DFT results

Crystal  Symmetry  System  Theory  Result  experiment
Fe₂O(BO₃) warwickite  #14  -  r2SCAN+U+rVV10  volume per atom 9.9 Å3/atom  volume = 9.83 Å³/atom (diffraction)
FeB-type TiSi  Pnma  -  r2SCAN meta-GGA  net spin moment 0.00 Bohr magnetons per atom  -
Y2TeSe2  Immm  temperature: 600, carriers: holes, doping: 19  r2SCAN meta-GGA  longitudinal (P-wave) modulus fed into AMSET 74 GPa  -
Zr₄SiC₂(130) surface  #63  -  r2SCAN meta-GGA  specific surface energy 1.75 J/m²  -
BaSn₃O₄  #190  -  r2SCANh  net spin moment 0.00 Bohr magnetons per atom  -
Mg₂Pt₃O₈  #186  -  HSE06 hybrid DFT  calculated band-gap energy 2.92 eV  -
AlS  P63/mmc  -  AMSET without the carriers' screening of phonons (r2SCAN's bands fitted to HSE06's, with spin-orbit coupling)  polar optical phonon (POP) fraction of intrinsic hole scattering at 600 K 67 %; p-type power factor anisotropy at 600 K (AMSET, best-axis peak over worst-axis value at the same doping) 5.0; peak thermoelectric power factor (PF) for holes along the most favorable axis calculated with AMSET at 600 K 16.3 μW/(cm K²); σ (p = 10¹⁹ cm⁻³, 600 K, AMSET) 15 S/cm; AMSET carrier mobility at a p-type doping level of 10¹⁹ cm⁻³ and T = 600 K 9 cm²/Vs  -
In₆WO₁₂  #148  -  HSEsol  E_form -1.80 eV per atom  -
sulvanite Cu3VS4  P-43m  -  r2SCAN meta-GGA  E_form -0.72 eV per atom  -
La₃GaO₆  #36  temperature: 300, bands: hse06, doping: 19  r2SCAN's bands fitted to HSE06's (with spin-orbit coupling)  bandgap of the input band structure (HSE06 with spin-orbit coupling, negative if the bands overlap) 5.47 eV  -
stannite Ag₂ZnSnS₄  -  -  HSE06, with r2SCAN's spin-orbit correction  calculated absorber energy bandgap (Eg) in the photodiode 1.32 eV  -
GaAlBr₄  #52  -  G₀W₀@r2SCAN  onset energy of fast electron-initiated impact ionization (G0W0) 7.84 eV; calculated Eg (G0W0, as used in the ionization rates) 6.64 eV; fast impact ionisation onset E_onset for holes (G₀W₀) 13.4 eV; hot-electron lifetime 15 eV above the conduction band edge (G0W0) 0.95 fs  -
Mg₃MoO₆  #146  -  a photodiode's simulation (drift-diffusion, with HSE06's gap and carriers and r2SCAN's spectrum)  bandwidth-efficiency product 0.00 GHz; QE at 850 nm 0.00 %  -
AlSiCN  #156  -  HSE06 hybrid DFT  calculated band-gap energy 4.43 eV  -
Al8As7P  F-43m  -  r2SCAN+rVV10  E_form -0.62 eV per atom  -
CsTbSe₄  #125  -  r2SCAN meta-GGA  mass density 5.63 g/cm³; E_hull (compound itself excluded from the hull) -1 meV atom⁻¹  -